Computed values

formula, space group, system, functional, V/N [Å³/atom], lab value
Sc3SbTe3, I4132, -, r²SCAN+rVV10, 28.4, -
Li2W2O7, P-1, -, DFT (r2SCAN), 12.4, volume = 12.26 Å³/atom (diffraction)
ZnTmGe, "P6_3/mmc, no. 194", -, DFT (r2SCAN), 19.3, -
ZnMg2As2, "P3m1, no. 156", -, DFT (r2SCAN), 20.0, -
SbSe2, "C2/m, no. 12", -, rev-vdW-DF2, 27.2, -
GaAl2C, P63/mmc, -, DFT (r2SCAN), 13.3, -
sekaninaite (Al4Fe2Si5O18), -, -, r²SCAN+U, 13.7, "volume = 13.56 Å³/atom (298 K, diffraction)"
PbCdGeAsP, "P1, no. 1", -, hybrid DFT (HSE06), 25.0, -
Co3RbO6, "C2/m, no. 12", -, hybrid DFT (HSE06), 13.6, -
CaMg2Ga2N4, P42/m, -, hybrid DFT (HSE06), 12.4, -
PtYGe2, "Immm, no. 71", -, DFT (r2SCAN), 19.3, -
ferroelectric lithium niobate, "R3c, no. 161", -, hybrid DFT (HSE06), 10.5, "volume = 10.62 Å³/atom (300 K, diffraction)"
VAcO4, "I4_1/amd, no. 141", -, r²SCAN+rVV10, 16.2, -
Sc6GeSe5, "C2/m, no. 12", -, DFT (PBEsol), 19.8, -
strontium disulfide, "I4/mcm, no. 140", -, DFT (r2SCAN), 24.0, -
Al4Ta11, "P2/m, no. 10", -, DFT (r2SCAN), 17.3, -
SrLa5In6, Immm, -, DFT (r2SCAN), 31.3, -
InLa2O2, "I4/mmm, no. 139", -, DFT (r2SCAN), 23.8, -
ordered Ge0.75Si0.25, "P-4m2, no. 115", -, DFT (r2SCAN), 22.0, -
BiSbO5, "P2_12_12_1, no. 19", -, DFT (r2SCAN), 15.3, -
Cd2Th3C, "Cmmm, no. 65", -, DFT (r2SCAN), 25.5, -
NiYGe2, "Cmcm, no. 63", -, r²SCAN+rVV10, 17.4, -
V2ZrCaO8, "I-4m2, no. 119", -, DFT (r2SCAN), 12.6, -
β-bismuth trifluoride, -, NSP calculation, r²SCAN+rVV10, 13.2, "BiF3 (Fm-3m): volume = 12.10 Å³/atom (295 K, diffraction)"
V2CAs, "P6_3/mmc, no. 194", -, DFT (r2SCAN), 11.8, -
Ag5Si2, Cmcm, -, DFT (r2SCAN), 17.4, -
Cu2In2SeS3, C2, -, DFT (r2SCAN), 22.0, -
α-gallium germanium telluride, -, -, DFT (r2SCAN), 28.7, -
VP6O12, "R-3, no. 148", -, DFT (r2SCAN), 14.8, -
ScLiSeS, "R3m, no. 160", -, DFT (r2SCAN), 21.3, -
Ga4SiSb2Se, "I-42m, no. 121", -, r²SCAN+rVV10, 25.7, -
Ga2Si2O7, "P2_1/c, no. 14", -, DFT (r2SCAN), 11.0, -